DFT results

## HfAu$_5$Zn$_4$ (P4/mmm, no. 123)
HSE06 hybrid DFT results
computed band gap: 0.00 eV

## Al$_2$NP(010) slab (Cm, no. 8), t$_{film}$ = 5.2 Å
DFT-LDA results
electron affinity: 4.54 eV

## Pd2Ni3GeSi3 (Amm2), (010) surface, 21.5 Å film
HSEsol results
work function: 4.90 eV

## MgScNiCu (F$\bar{4}$3m, no. 216), neutral Mg antisite on the Cu site, 32-atom supercell, elemental reference states
HSE06 hybrid DFT results
remark: doubtful: it includes the strain energy of another functional's geometry
formation energy: 0.90 eV

## BiSbSe2Te (P21/m)
PET-MAD-S 1.6 (machine-learned potential) results
remark: doubtful: it includes the strain energy of another functional's geometry
formation energy: -0.27 eV per atom

## Pt$_3$Cu$_2$Al$_{10}$ (C2/m, no. 12), neutral Al antisite on the Pt site (site 1 of 2), 45-atom supercell, elemental reference states
BLYP results
remark: doubtful: it includes the strain energy of another functional's geometry
formation energy: 3.05 eV

## CoAg$_2$Cu$_3$(10$\bar{1}$0) slab (P$\bar{3}$m1, no. 164), t$_{film}$ = 9.2 Å
DFT-LDA results
remark: doubtful: it includes the strain energy of another functional's geometry
surface energy: 1.64 J/m²

## In$_4$GeS$_3$(100) slab (Pmmn, no. 59), t$_{film}$ = 5.5 Å
r2SCAN+SOC results
ionization potential: 4.87 eV

## CaF2 (Pnma)
SevenNet-l3i5+D3(BJ) (machine-learned potential) results
volume: 12.5 Å³ per atom
experimental value: CaF2 (Fm-3m): volume = 13.58 Å³/atom (diffraction)

## LaPt$_2$ZnSi(100) slab (P4/nmm, no. 129), t$_{film}$ = 4.2 Å
r2SCAN meta-GGA results
mean distance to the nearest neighbour: 2.528 Å
distance between the film's outermost nuclei: 2.569 Å
shortest distance between two atoms: 2.362 Å

## NiBiF$_5$ (C2/c, no. 15)
r2SCAN meta-GGA results
remark: not the ground state
largest spin moment on one atom: 1.756 μB

## Ag$_2$In$_3$Sn$_2$(100) slab (C2/m, no. 12), t$_{film}$ = 8.3 Å
PET-OMat-S (machine-learned potential) results
remark: doubtful: the cells may differ in a second way, such as a distortion that only some of them made, so their differences needn't come from the stated change
surface energy: 0.34 J/m²